{"compound": "titanium nitride fluoride", "space_group": "No. 216", "system": "fixed HfNF cell", "method": "rSCAN", "lowest optical phonon at the zone centre (negative if imaginary) [cm⁻¹]": -94.77}
{"compound": "Ga4PAs3", "space_group": "No. 8", "method": "HSE06", "calculated smallest direct gap [eV]": 1.575, "experimental value": "Ga4PAs3 (alloy, F-43m): band gap 1.72 eV (film, photoluminescence)"}
{"compound": "MoTaN2", "space_group": "No. 194", "method": "LAK", "calculated band gap [eV]": 0.00}
{"compound": "InAlN2", "space_group": "No. 156", "method": "HSE06@PBE", "calculated band gap [eV]": 1.64, "experimental value": "Al0.5In0.5N (alloy, wurtzite, P63mc): optical gap 2.56 eV (film, sputtered on sapphire, degenerate n-type 10^20-10^21 cm-3, Burstein-Moss shifted)"}
{"compound": "Mo2SSe2Te", "space_group": "No. 156", "system": "+0.75% equibiaxial strain in (0001)", "method": "LDA", "remark": "doubtful: the gap is so narrow that the bands may be inverted", "hole mass (harmonic mean over directions) [m_e]": 0.928}
{"compound": "Y2ScInN4", "space_group": "No. 160", "system": "-4.5% equibiaxial strain in (0001)", "method": "PBEsol", "strain normal to the (0001) plane [%]": 2.571}
{"compound": "La4Y2O9", "space_group": "C2/m", "system": "-1.5% biaxial strain in the (100) plane", "method": "r²SCAN", "calculated band gap [eV]": 4.14}
{"compound": "Sn2PbSi", "space_group": "No. 11", "method": "MACE-MPA-0 (machine-learned potential)", "shear modulus (Hill average) [GPa]": 9.04, "Young's modulus (Hill average) [GPa]": 24.95, "Poisson's ratio (Hill average)": 0.380, "longitudinal speed of sound in a polycrystal [km/s]": 2.803, "transverse speed of sound in a polycrystal [km/s]": 1.234, "elastic Debye temperature [K]": 129.2}
{"compound": "GaAlN2", "space_group": "P3m1", "method": "r²SCAN", "calculated smallest direct gap [eV]": 3.533}
{"compound": "Mg5ZnO6", "space_group": "No. 65", "system": "P = 5 GPa", "method": "HSE06@PBE", "calculated smallest direct gap [eV]": 5.896}
{"compound": "RuCo2NiSi8", "space_group": "Cmmm", "system": "at 2.5 GPa", "method": "PBEsol", "lattice constant a [Å]": 7.563, "lattice constant b [Å]": 10.93, "lattice constant c [Å]": 3.769, "density [g/cm³]": 5.352, "mean distance to the nearest neighbour [Å]": 2.302, "shortest distance from Si to its first shell of neighbours [Å]": 2.271}
{"compound": "PtPdNi2Ge4", "space_group": "No. 6", "method": "SevenNet-l3i5 (machine-learned potential)", "volume [Å³/atom]": 15.1}